Crystal, Space group, Case, Functional, Remark, Result, observed
TeBr2, P42/mnm, -, r²SCAN+D4, -, computed band gap 1.00 eV, -
monoclinic iron cobalt boride (Fe3CoB4), Pc, -, DFT-PBEsol, -, average volume per atom 7.8 Å³/atom, -
tetragonal BaGe2P2, I4/mmm, -, PET-MAD-S 1.6 (machine-learned potential), -, average volume per atom 23.9 Å³/atom, BaGe2P2 (P42mc): volume 24.66 Å³/atom (diffraction)
CaCl2-type CaBr2, Pnnm, -, GW (G0W0@LDA), -, computed band gap 6.81 eV, -
orthorhombic ordered Mg0.25Zn0.75O, Pmc21, "33% unlike-species pairs, Pmc21 ordering", DFT-PBE, -, E_form -1.75 eV atom⁻¹, -
orthorhombic ordered Ga0.25Al0.75As, Amm2, -1.2% biaxial strain parallel to (100), PET-MAD-S 1.6 (machine-learned potential), -, lowest ω_opt(Γ) (< 0 if imaginary) 64.24 cm-1, -
trigonal ordered In0.5Ga0.5Sb0.5As1.5, P3m1, -, DFT-PBE, -, E_form -0.02 eV atom⁻¹, -
MgS2, R-3m, started as R-3m, revPBE+D4, -, computed min. direct gap 1.056 eV, -
simple cubic Si, -, -, PBE+D3(BJ), -, DOS near EF (about ±0.2 eV) 0.407 states/eV per atom; average electron speed at the Fermi level 13.23 10⁵ m/s, -
Ti6AlSiC4, P-6m2, "+3% biaxial strain in the (0001) plane, other dimensions held", DFT-PBE, -, average nearest-neighbor distance 2.259 angstrom; shortest center-to-vertex distance in the Al coordination polyhedron 2.955 angstrom; distance from aluminum to the furthest atom in its first coordination sphere 3.170 angstrom, -
hexagonal CdGeAs4P2, P-6m2, -, DFT-PBEsol, -, mass density 6.054 g cm⁻³; average nearest-neighbor distance 2.603 angstrom; a-axis length 3.626 angstrom; c lattice constant 13.17 angstrom; average distance from the P site to its 3 nearest neighbors 2.515 angstrom, -
tetragonal yttrium ruthenium phosphide (YRu2P2), I4/mmm, -, DFT-PBE, doubtful: it includes the strain energy of another functional's geometry, E_form -1.02 eV atom⁻¹, -
tetragonal ordered Sn0.5Ge0.5, I-4m2, "+3.6% [110] uniaxial strain, lateral dimensions fixed", GFN1-xTB (tight binding), -, strain energy per atom 11.94 meV atom⁻¹; longitudinal stress in uniaxial tension (+) or compression (−) 5.160 GPa, -
orthorhombic intermetallic EuFe4Sn2, Pnnm, -, PBE+U, -, max. atomic spin moment ms 6.750 μ_B, -
orthorhombic titanium molybdenum nitride (TiMoN2), Pmm2, +2% biaxial strain parallel to (100), DFT-PBEsol, -, average volume per atom 9.9 Å³/atom, -
tetragonal intermetallic TiTaPtZn, P4mm, -, DFT-r2SCAN, -, mass density 12.76 g cm⁻³; average nearest-neighbor distance 2.752 angstrom; a-axis length 3.363 angstrom; c lattice constant 5.631 angstrom; average distance from the Ti site to its 10 nearest neighbors 2.761 angstrom, -
hexagonal MnTe, -, -0.5% [1-100] uniaxial strain, MACE-MPA-0 (machine-learned potential), -, strain energy per atom 0.082 meV atom⁻¹; longitudinal stress in uniaxial tension (+) or compression (−) -0.225 GPa, -
cubic intermetallic PtCuGa, F-43m, -, PET-OMat-S (machine-learned potential), -, lowest ω_opt(Γ) (< 0 if imaginary) 109.2 cm-1, -
rhombohedral FePSe3, R-3, -1% biaxial strain parallel to (0001), PBE+D3(BJ), doubtful, average volume per atom 18.6 Å³/atom, unstrained FePSe3 (R3): volume 22.43 Å³/atom (diffraction)
WC-type TaC, P-6m2, -, DFT-r2SCAN, -, DOS near EF (about ±0.2 eV) 0.775 states/eV per atom; average electron speed at the Fermi level 3.857 10⁵ m/s, -
YSc2In3N6, I4mm, -, PET-OMAD-S (machine-learned potential), -, transverse sound velocity vt of the polycrystalline aggregate 3.998 km s⁻¹; Debye temperature from elastic constants 570.2 K, -
ε-ZrH2, -, -, DFT (LDA), -, c-axis resistivity–mean free path product 18.40 10⁻¹⁶ Ω m², -
rock-salt ZnO, Fm-3m, -, DFT (LDA), -, average volume per atom 9.4 Å³/atom, "ZnO (P63mc): volume 11.90 Å³/atom (293 K, diffraction)"
WMoSe3Te, P3m1, -, PBE+D3(BJ), -, average volume per atom 20.8 Å³/atom, -